compound	space group	measured	theory	remark	result
In₅AgMg₆	Cmmm, No. 65	-	DFT-r2SCAN	-	colour CIELAB (L*) 93; colour CIELAB (a*) -2; colour CIELAB (b*) -1; colour CIELAB (C*) 2
Ru₃ZrHf₂	P4/mmm, No. 123	-	DFT-r2SCAN	-	interband ε2 (3 eV) 18; interband ε2 (5 eV) 17
BaBr₂·2H₂O	C2/c, No. 15	-	DFT-r2SCAN	-	electrons per atom (filled shells, Br 4p) 5.7; band centre from the valence band top (filled shells, Br 4p) -0.76 eV
barium tetrahydroaluminate	R-3m, No. 166	-	DFT-r2SCAN	-	energy above hull 39 meV/atom; cohesive energy 2.80 eV/atom; density 2.28 g/cm³
Zn₅Ag₄Zr	P4/mmm, No. 123	-	DFT-r2SCAN	-	plasma frequency 6.38 eV; rms Fermi velocity 8.50 ×10⁵ m/s; resistivity times mean free path 11.0 ×10⁻¹⁶ Ω m²; lowest plasma frequency 5.37 eV; highest plasma frequency 6.82 eV; resistivity times mean free path along best axis 9.51 ×10⁻¹⁶ Ω m²
Ga₃AuY₃Ge₂	P-62m, No. 189	-	DFT-r2SCAN	-	volume 20.4 Å³/atom
LaLiKTe₄	P4/nmm, No. 129	-	r2SCAN+rVV10	-	states at the Fermi level per eV per atom of its element (La 5d) 0.028; states at the Fermi level per eV per atom of its element (La 4f) 0.026; states at the Fermi level per eV per atom of its element (Te 5s) 0.010; states at the Fermi level per eV per atom of its element (Te 5p) 0.46
ZnAuCa₄	P4/mmm, No. 123	-	DFT-r2SCAN	-	energy of formation -0.38 eV/atom
Sr4FePtO8	Cmmm	-	r2SCAN+U	-	hydrostatic bulk modulus 116 GPa
scheelite-type thulium orthovanadate	-	TmVO4 (I41/amd): band gap 3.7 eV (optical measurement)	DFT-HSE06	4f levels left out	calculated least direct gap 4.23 eV
Ga₈Cu₃Ca₃	C2/m, No. 12	-	DFT-r2SCAN	-	mean Bader basin volume (Ca) 13.3 Å³; mean Bader basin volume (Cu) 17.5 Å³; mean Bader basin volume (Ga) 19.8 Å³
Fe₂CuCaBa₂F₁₄	C2/c, No. 15	-	r2SCAN+U	-	gap slope with pressure -68.9 meV/GPa; calculated gap slope with log volume 3.93 eV; calculated least direct gap slope with log volume 3.93 eV; log moment slope with log volume 0.01; hydrostatic bulk modulus 57.1 GPa
GaSBr	Pmn21	-	r2SCAN+rVV10 shifted to the HSE06 gap	-	refractive index at long wavelengths 2.14; electronic permittivity 4.58; refractive index at 589 nm 2.22; birefringence at long wavelengths 0.025; birefringence at 589 nm 0.027; Abbe number 20
TiCrCeO₆	P4₂nm, No. 102	-	r2SCAN+SOC	-	orbital moments (spins along c, Ce) -0.014 μB; orbital moments (spins along c, Cr) -0.031 μB; orbital moments (spins along a, Ce) -0.018 μB; orbital moments (spins along a, Cr) -0.032 μB
NiGeTe	P2₁/c, No. 14	-	DFT-HSE06	-	calculated band gap with spin-orbit coupling 0.00 eV
LaScNi2P2	P-3m1	-	DFT-r2SCAN	-	unscreened plasma energy of free electrons 3.20 eV; least unscreened plasma energy over polarisations 2.32 eV; lowest plasmon 15.63 eV; sunlight absorbed by an opaque piece 53 %; daylight through a 10 nm film 34 %; width of hyperbolic range 0.00 eV
CrMo₅	Cmmm, No. 65	-	DFT-r2SCAN	-	energy of formation 0.09 eV/atom
CrIn₃F₆	P4/mnc, No. 128	-	r2SCAN+U	-	mean spins with what they induce (Cr) 3 μB
Al₃Ag₅Sr₂	Ibam, No. 72	-	DFT-r2SCAN	-	states at the Fermi level per eV per atom of its element (Sr 4d) 0.47; states at the Fermi level per eV per atom of its element (Ag 4d) 0.048; states at the Fermi level per eV per atom of its element (Al 3p) 0.59
K2Ti2S5	C2/c	-	DFT-r2SCAN	-	field gradient Vzz (K) 1.35 ×10²¹ V/m²; field gradient's asymmetry (K) 0.67; quadrupole coupling size (K) 1.96 MHz; highest NQR line (K) 1.05 MHz; field gradient Vzz (Ti) 2.17 ×10²¹ V/m²; field gradient's asymmetry (Ti) 0.25
Be₈CoTi₃	R3m, No. 160	-	DFT-r2SCAN	-	reflectance (450 nm) 54 %; reflectance (550 nm) 56 %; reflectance (633 nm) 57 %; reflectance (650 nm) 57 %
Li2SeO4	R-3	-	DFT-r2SCAN	-	bulk over shear modulus 2.47; longitudinal sound speed 5.14 km/s; transverse sound speed 2.63 km/s; mean sound speed 2.95 km/s; Debye temperature 379 K; minimum lattice thermal conductivity 1.1 W/(m K)
Fe7Nb(PO4)12	P1	-	r2SCAN+U	-	magnetisation 0.044 T; spin polarisation at Fermi level 42 %
Co3NiRh4	I4/mmm	-	DFT-r2SCAN	-	net moment 1.39 μB/atom